Computed values

[r2SCAN+SOC] Ga2 In1 [I4/mmm], +3% (001) biaxial strain (remark: doubtful: the k-mesh, or the interpolation on it, may be too coarse): energy relative to the unstrained cell = 11.07 meV/atom, mean in-plane stress, positive in tension = 1.940 GPa
[rev-vdW-DF2] Al2 N1 P1 [Pmma] (remark: without LO-TO splitting): highest zone-center phonon = 747 cm⁻¹
[rVV10] C10H6O6 [C2/c], pressure: 1 GPa: lowest optical phonon at the zone centre (negative if imaginary) = 62.27 cm⁻¹
[GW (G₀W₀@HSE06)] Ge2 Sb2 Se5 [Cm], +1.5% [100] uniaxial strain, lateral dimensions fixed (remark: doubtful): theoretical band gap = 0.29 eV
[PET-MAD-S 1.6 (machine-learned potential)] Bi1 Fr3 [P63/mmc]: elastic constant C11 = 8.64 GPa, elastic constant C12 = 20.36 GPa, elastic constant C13 = 3.55 GPa, elastic constant C33 = 29.34 GPa, elastic constant C44 = 1.76 GPa
[r²SCAN] hcp Al, uniaxial [0001] strain of +0.8% (remark: doubtful: the k-mesh, or the interpolation on it, may be too coarse): volume = 16.1 Å³ per atom; vs measured: unstrained Al (Fm-3m): volume = 16.60 Å³/atom (diffraction)
[HSE] HfZrSnS6 [R-3]: theoretical smallest direct gap = 1.820 eV
[vdW-DF-cx] As1 Au1 C2 Mn4 [P-6m2]: volume = 11.4 Å³ per atom
[r²SCAN] Co4 Cr3 Fe1 [I4/mmm], -1.5% (001) biaxial strain (remark: doubtful): density of states within about 0.4 eV of the Fermi level = 0.898 states/eV per atom, largest spin moment on one atom = 2.567 μB
[GGA-PBEsol] Co1 Ni3 Ti4 [P-1], P-1 atomic arrangement with 38% mixed pairs: density of states within about 0.4 eV of the Fermi level = 0.824 states/eV per atom, energy relative to the Cm order with 50% unlike pairs = -2.638 meV/atom
[HSE] BaOsN3 [Pmc21]: density of states within about 0.2 eV of the Fermi level = 0.133 states/eV per atom
[GGA-PBEsol] Mg1 Pb4 Se2 Te3 [I4mm]: bulk modulus = 46 GPa
[PET-OMat-S (machine-learned potential)] Hf2 Mn2 N1 [Cmmm]: lowest optical phonon at the zone centre (negative if imaginary) = 106.7 cm⁻¹
[DFT-LDA] Ir1 Ti1 [Pm-3m], pressure: 4 GPa (remark: doubtful): mean Fermi velocity = 2.948 10⁵ m/s
[GGA-PBEsol] Sr2V2O5 [Pmmm]: density of states within about 0.2 eV of the Fermi level = 0.482 states/eV per atom, spin polarisation near the Fermi level = 0.47 %, largest spin moment on one atom = 0.325 μB
[GGA-PBEsol] Mn4 Ni5 [I4/mmm], -3% (001) biaxial strain (remark: not the ground state): magnetic moment = 1.57 μB per atom